Calculated properties

alpha-elemental gadolinium was studied in BLYP, where its C33 equals 65.8 GPa, its C44 equals 18.1 GPa and its C66 equals 20.1 GPa. In the lab, it shows a C33 of 71.2 GPa (single crystal) and a C44 of 20.77 GPa (single crystal, 300 K).

γ'-MoC (space group P63/mmc) was studied in revPBE, where its a-axis length equals 3.021 Å and its unit cell dimension c equals 10.725 Å. Measurements on it find a = 2.932, c = 10.97 Å (γ', TiP type, probably stabilised by oxygen or other impurities).

demicheleite-(Br) (bismuth thiobromide) (space group Pnma) was studied in optB86b-vdW, where its a-axis length equals 8.207 Å, its lattice constant b equals 4.061 Å and its unit cell dimension c equals 9.825 Å. Measurements on it find a = 8.02, b = 4.01, c = 9.7 Å (diffraction, on the paper's own axes).

chromic fluoride (space group R-3c) was studied in AM05, where its a-axis length equals 5.084 Å and its unit cell dimension c equals 13.140 Å. In the lab, CrF3 (R-3c) shows a = 4.98, c = 13.22 Å (trigonal).

Within revTPSS, Ti2AlC MAX phase is found to have a net magnetization of 0.00 μ_B/atom.

Within hybrid DFT (HSE06), monoclinic NaSbS2 (space group C2/c) is found to have a theoretical bandgap energy of 1.68 eV. As measured, it has a band gap of 1.73 eV (monoclinic, powder, 300 K, UV-Vis diffuse reflectance).

Within HISS, monoclinic magnesium wolframate (r2SCAN-optimized structure) is found to have a theoretical bandgap energy of 5.64 eV. In the lab, it shows an optical gap of 4.17 eV (at an unstated temperature, by ultraviolet–visible spectroscopy, on a sample made by solid-state reaction).

Within RPBE, GdNi (space group Cmcm) is found to have an a-axis length of 3.841 Å, a lattice constant b of 10.580 Å and a unit cell dimension c of 4.229 Å. When GdNi (Cmcm) is measured, a = 3.778, b = 10.334, c = 4.238 Å (295 K, on the paper's own axes).

Eu2ZnGe2OS6 (space group P-421m) was studied in vdW-DF2, where its a-axis length equals 9.637 Å and its unit cell dimension c equals 6.316 Å. As measured, it has a = 9.397, c = 6.159 Å (powder XRD).

Pb3 Sc5 (space group P63/mcm) was studied in DFT (LDA), where its cell volume per atom equals 22.8 Å^3/atom. Measurements on Pb3 Sc5 (P63/mcm) find a volume of 23.90 Å³/atom (diffraction).

B1 magnesium monosulfide was studied in BLYP, where its frequency of the q = 0 transverse optical mode equals 190 cm⁻¹. Measurements on MgS (Fm-3m) find a zone-centre TO phonon of 237 cm⁻¹ (NaCl type).

PtAs2 (space group Pa-3) was studied in HSEsol, where its compression modulus equals 173 GPa. As measured, it has a bulk modulus of 224 GPa (cubic pyrite, powder, synchrotron X-ray diffraction in diamond anvil cell).

clausthalite (lead monoselenide) was studied in revTPSS, where its formation energy equals -0.56 eV per atom. Measurements on PbSe (Fm-3m) find a formation enthalpy of -102.9 kJ/mol (298 K).

AlN (space group F-43m) was studied in SCAN, where its frequency of the q = 0 transverse optical mode equals 670 cm⁻¹. When AlN (F-43m) is measured, the zone-centre TO phonon is 655 cm⁻¹ (zincblende).

Within revPBE+D3, bismuthinite (Bi2S3) (space group Pnma) is found to have an a-axis length of 10.999 Å, a lattice constant b of 3.957 Å and a unit cell dimension c of 10.863 Å. As measured, it has a = 11.322 Å (powder X-ray diffraction, on the paper's own axes).

Within DFT (PBEsol), inverse spinel ferrous orthotitanate (space group Imma) is found to have a G_iso of 44.3 GPa, a Young's modulus of a randomly oriented polycrystal of 123 GPa and a polycrystalline Poisson's ratio ν of 0.384.

Within PBE+U, O18 Pb2 Se5 V3 (space group Pnma) is found to have a local spin moment on V of 0.71 Bohr magnetons.

Within HSEsol, sodium nitrite (space group Imm2) is found to have a C33 of 67.1 GPa, a C44 of 13.8 GPa and a C66 of 11.3 GPa.

Within BLYP, jalpaite Ag3CuS2 (remark: it relaxed far from the starting structure) is found to have a formation energy of -0.11 eV per atom.

Ge1 P4 Rb4 Se12 (space group Pca21) (cell and ions relaxed in r2SCAN+rVV10) was studied in hybrid DFT (HSE06), where its theoretical minimum direct energy gap equals 2.26 eV.

red lead (Pb3O4) (r2SCAN-optimized structure) was studied in G0W0 from PBE, where its theoretical minimum direct energy gap equals 2.36 eV.

Within r2SCAN+D3, monoclinic disilver telluride is found to have an a-axis length of 7.955 Å, a lattice constant b of 4.438 Å, a unit cell dimension c of 9.024 Å and an interaxial angle β of 122.42 deg. In experiments on it, a = 8.162, b = 4.467, c = 8.973 Å (monoclinic beta phase, P21/c setting, on the paper's own axes).

perovskite samarium orthochromite was studied in RPBE (remark: 4f moments left out), where its local spin moment on Cr equals 2.31 Bohr magnetons.

Within HSEsol, cubic Laves phase GdAl2 is found to have a G_iso of 69.5 GPa, a Young's modulus of a randomly oriented polycrystal of 164 GPa, a polycrystalline Poisson's ratio ν of 0.178, a C11 of 185 GPa, a C12 of 34.4 GPa and a C13 of 34.4 GPa. As measured, it has a C11 of 169.3 GPa (4 K, measured elastic constants) and a C12 of 34.92 GPa (4 K, measured elastic constants).

Within vdW-DF2, Cs1 Hg1 Se3 Y1 (space group Cmcm) is found to have a cell volume per atom of 34.7 Å^3/atom. When Cs1 Hg1 Se3 Y1 (Cmcm) is measured, the volume is 30.65 Å³/atom (153 K, diffraction).

Within AM05, Fe2MnGa (space group Fm-3m) is found to have a cell volume per atom of 11.0 Å^3/atom.

Au1 Eu1 Sb1 (space group P63/mmc) was studied in DFT (PBE), where its local spin moment on Eu equals 6.86 Bohr magnetons.

Mg3Sb2 (space group P-3m1) was studied in DFT (r2SCAN), where its cell volume per atom equals 26.1 Å^3/atom. As measured, it has a volume of 26.18 Å³/atom (diffraction).

Within DFT (r2SCAN), copper iron diselenide (space group P-42m) is found to have a formation energy of -0.39 eV per atom.

Within QSGW, HgCl (space group I4/mmm) (on the r2SCAN+rVV10 structure) is found to have a theoretical minimum direct energy gap of 5.02 eV.

alpha-divanadium pentoxide (space group Pmmn) was studied in rVV10, where its cell volume per atom equals 12.9 Å^3/atom. In the lab, V2O5 (Pmmn) shows a volume of 12.80 Å³/atom (292 K, diffraction).

Within DFT (r2SCAN), Ba2 Ga1 Te5 Y1 (space group Cmc21) is found to have a formation energy of -1.54 eV per atom.